r²SCAN+rVV10 predicts that SrBiO₂I in Cmcm, orthorhombic has a volume per atom of 23 Å³/atom. When it is measured, the volume is 22.80 Å³/atom (diffraction).
r²SCAN+rVV10 predicts that scheelite-type KRuO₄ has a volume per atom of 16 Å³/atom. Experiment gives it a volume of 17.03 Å³/atom (diffraction).
r²SCAN+rVV10 gives ordered HgAu₂Se₀.₅S₁.₅ in P2₁, monoclinic a volume per atom of 23 Å³/atom.
r²SCAN+U gives LiFe₂F₆ in P312, trigonal a volume per atom of 11 Å³/atom. Experimentally, LiFe2F6 (P42nm) has a volume of 11.34 Å³/atom (diffraction).
r2SCAN predicts that AgSbO₃ in C2/m, monoclinic has a volume per atom of 14 Å³/atom. When AgSbO3 (Fd-3m) is measured, the volume is 13.44 Å³/atom (298 K, diffraction).
r2SCAN predicts that LaMnFeSi₂ in I4̄m2, tetragonal has a volume per atom of 18 Å³/atom.
r2SCAN predicts that Li₅Mg₃MoO₈F in P31m, trigonal has a volume per atom of 9 Å³/atom.
PBE predicts that Cs₂Pt in Fm3̄m, cubic has a volume per atom of 47 Å³/atom.
r2SCAN predicts that BaIrIn₄ in Pmma, orthorhombic has a volume per atom of 26 Å³/atom. Experimentally, BaIrIn4 (Pmma) has a volume of 25.03 Å³/atom (273 K, diffraction).
r2SCAN gives Ni₃SiH in P4/mbm, tetragonal a volume per atom of 9 Å³/atom.
r2SCAN predicts that Cu3Au-type MgPt₃ has a volume per atom of 15 Å³/atom. Measurements on MgPt3 (P4/mmm) find a volume of 14.00 Å³/atom (diffraction).
r²SCAN+U predicts that TiVF₆ in R3̄, rhombohedral has a volume per atom of 14 Å³/atom.
r2SCAN gives Ca₅CdPb₃ in P6₃/mcm, hexagonal a volume per atom of 30 Å³/atom.
PBE gives CrSbTe in P2₁3, cubic a volume per atom of 25 Å³/atom.
PBE predicts that Gd₂SiS in R3̄m, rhombohedral has a volume per atom of 24 Å³/atom.
r²SCAN+rVV10 predicts that Ba2MgZn3Bi4 in C222 has a volume per atom of 30 Å³/atom.
r2SCAN gives CaEu₂F₆ in P6̄2m, hexagonal a volume per atom of 14 Å³/atom.
r²SCAN+U predicts that Mn2VO4 in Cm has a volume per atom of 11 Å³/atom.
r²SCAN+rVV10 predicts that GdBrCl in P3m1, trigonal has a volume per atom of 28 Å³/atom.
r2SCAN gives YbNi₄P₂ in P4₂/mnm, tetragonal a volume per atom of 13 Å³/atom. In experiments on it, the volume is 12.75 Å³/atom (diffraction).
r2SCAN gives NiTiN in P4/nmm, tetragonal a volume per atom of 10 Å³/atom.
r²SCAN+U gives Li₂Fe₂(SO₄)₂F₃ in P1, triclinic a volume per atom of 12 Å³/atom.
r²SCAN+rVV10 predicts that KCuHfS3 in Cmcm has a volume per atom of 21 Å³/atom.
r2SCAN predicts that ThCo4Ni4BeSi4 in I4/mcm has a volume per atom of 12 Å³/atom.